{"formula": "Hf2Zr4CN5", "sg": "Pmmm, orthorhombic", "case": "neutral carbon antisite on the nitrogen site (site 2 of 3), vs. pure elements, 48 atoms/cell", "xc": "HSE06", "remark": "doubtful: it includes the strain energy of another functional's geometry", "E_form [eV]": 1.3}
{"formula": "(100) Mg2SnSiP4 surface", "sg": "I-4, tetragonal", "case": "14.5 Å slab", "xc": "TASK", "conduction band minimum below the vacuum level [eV]": 3.3}
{"formula": "(001) MgFeF4 surface", "sg": "C2/c, monoclinic", "case": "7.1 Å slab", "xc": "PBEsol", "largest local magnetic moment (spin contribution) [Bohr magnetons]": 3.424}
{"formula": "BaCe2ZnS5", "sg": "I4/mcm, tetragonal", "case": "neutral barium vacancy, periodic cell with 36 atoms", "xc": "B3LYP", "remark": "doubtful", "calculated largest energy gap near the Fermi level [eV]": 1.065}
{"formula": "(110) Ga2GeTe surface", "sg": "I-42d, tetragonal", "case": "12.6 Å slab", "xc": "r2SCAN+rVV10", "VBM depth below vacuum [eV]": 4.8}
{"formula": "Pd2SnP", "sg": "Pnma, orthorhombic", "xc": "PET-MAD-S 1.6 (machine-learned potential)", "B_0 [GPa]": 114}
{"formula": "rock-salt magnesium telluride", "xc": "PBEsol", "volume [Å^3/atom]": 26, "measured": "MgTe (P63mc): volume 32.42 Å³/atom (diffraction)"}
{"formula": "MoPt2Si2Ge", "case": "(010)-oriented slab, ca. 9 Å thick, in the ordered crystal's own setting", "xc": "HSE12s", "calculated bandgap [eV]": 0.0}
{"formula": "Al2TeSSe", "sg": "Cc, monoclinic", "xc": "mBEEF", "volume [Å^3/atom]": 29}
{"formula": "CsNiC2N2Cl", "sg": "I4/mmm, tetragonal", "case": "copper atom occupying a nickel lattice site (next to 4 C), 1/4 substitution", "xc": "r2SCAN", "a [Å]": 7.196, "c [Å]": 10.86, "average distance from the impurity site to the 4 nearest atoms [Å]": 1.951, "change in average atomic volume [%]": 1.213}
{"formula": "Tl2PbZrS4", "sg": "C2/c, monoclinic", "case": "bromine atom occupying a sulfur lattice site (1-fold site), with 12.5% bromine", "xc": "LDA", "calculated largest energy gap near the Fermi level [eV]": 0.920, "calculated E_gap (HOMO-LUMO) [eV]": 0.000}
{"formula": "(001) plumbic oxide surface", "sg": "Pnnm, orthorhombic", "case": "8.5 Å slab", "xc": "r2SCAN", "conduction band minimum below the vacuum level [eV]": 6.5}